Task: estimate the DFT-r2SCAN result for the (311) β-lanthanum surface.
Answer: work function 2.9 eV
Measurements on La (P63/mmc) find a work function of 3.5 eV (photoelectric measurement).